Simulation summary

Hf$_{2}$Ta$_{3}$VC$_{6}$ in P3m1 by HSE → calculated band-gap energy 0.00 eV
VCuAl in P4/nmm by HISS → calculated band-gap energy 0.00 eV
YLiAu$_{4}$ in R3m, lattice parameters set to YPdAu$_{4}$ values by r²SCAN → calculated band-gap energy 0.00 eV
Pb$_{2}$CdS$_{3}$ in Immm, +3% biaxial strain parallel to (001) by HSE → calculated band-gap energy 1.12 eV
Rb$_{3}$Bi$_{3}$Te$_{2}$SSe$_{3}$ in Cm by HSE → calculated band-gap energy 1.61 eV
CsCl$_{2}$ in C2/m by HISS → calculated band-gap energy 5.04 eV
Nb$_{2}$W in I4/mmm by HSE12s → calculated band-gap energy 0.00 eV
SnPtS$_{2}$Se$_{2}$ in P-3m1, +2% biaxial strain parallel to (0001) by rev-vdW-DF2 (remark: doubtful: it relaxed to a cell whose proportions differ from the given one's by over 8%) → calculated band-gap energy 0.00 eV
VAg$_{2}$ in P6/mmm by WC (remark: not the ground state; doubtful) → calculated band-gap energy 0.00 eV
KLi$_{2}$As in R3m by B3LYP → calculated band-gap energy 1.31 eV
W2VC2Si in Amm2 by rev-vdW-DF2 → calculated band-gap energy 0.00 eV
Ge3Si6C in Cm, +3% uniaxial strain along [001] by HSE → calculated band-gap energy 0.56 eV
Pb$_{3}$SnS$_{4}$ in P4/mmm by rSCAN (remark: doubtful: the gap is so narrow that the bands may be crossed or inverted) → calculated band-gap energy 0.10 eV
Ga$_{2}$AlP$_{3}$ in C222 by evGW@r2SCAN → calculated band-gap energy 2.23 eV
HfPdNi2Ge2 in P4mm, +2% biaxial strain in the (001) plane by HSE → calculated band-gap energy 0.00 eV
Sr3Bi2Se6 in R-3m, -1.5% uniaxial strain along [1-100], other dimensions held by HSE06+D3(BJ) → calculated band-gap energy 1.28 eV
Al$_{4}$Sb$_{3}$As in Pm-3m by r²SCAN → calculated band-gap energy 0.00 eV
ZnAl$_{2}$GeO$_{6}$ in R3 by DD-r2SCANH → calculated band-gap energy 7.11 eV
HfSiO4 in I41/amd, +2% biaxial strain in the (100) plane by LDA → calculated band-gap energy 5.23 eV [measured: unstrained HfSiO4 (amorphous): band gap = 6.0 eV]
CaCu$_{2}$SiO$_{4}$ in I-42m by r²SCAN → calculated band-gap energy 0.66 eV
BaSrLu$_{2}$Se$_{6}$ in Cm, lattice parameters set to BaSrSc$_{2}$Se$_{6}$ values by HSE12+SOC → calculated band-gap energy 2.96 eV
Au$_{2}$SnGeTe$_{4}$ in Fmm2 by HSE → calculated band-gap energy 0.00 eV
Ca$_{2}$CdZnSe$_{4}$ in R3m by r²SCAN → calculated band-gap energy 1.67 eV
corundum-type indium oxide, +1.5% biaxial strain parallel to (11-20) by HSE → calculated band-gap energy 2.59 eV [measured: unstrained In2O3 (corundum (α), R-3c): optical gap = 3.7 eV]
Y$_{2}$PtGa$_{3}$ in Cm by HSE → calculated band-gap energy 0.00 eV
Au$_{2}$GeS$_{3}$ in Cc by vdW-DF-cx → calculated band-gap energy 0.29 eV
TiZn5 in Cmmm by LDA → calculated band-gap energy 0.00 eV
Zn3CoN in P4/mmm, -1% uniaxial strain along [001] by SCAN+rVV10 → calculated band-gap energy 0.00 eV
germanium disulfide (GeS$_{2}$) in I-42d by HLE16 → calculated band-gap energy 3.02 eV [measured: GeS2 (amorphous, glass): optical gap = 3.2 eV (approximate)]
Cs$_{3}$PS$_{3}$ in R3m, +0.75% [1-100] uniaxial strain by GGA-PBEsol → calculated band-gap energy 2.32 eV
InAlWO6 in P-31c, +3% equibiaxial strain in (0001), other strain components zero by r²SCAN → calculated band-gap energy 2.79 eV
MgZn2O3 in I4/mmm, +0.75% biaxial strain in the (001) plane by WC → calculated band-gap energy 1.55 eV [measured: MgZn2O3 (alloy, P63mc): band gap = 3.99 eV (film, optical transmission)]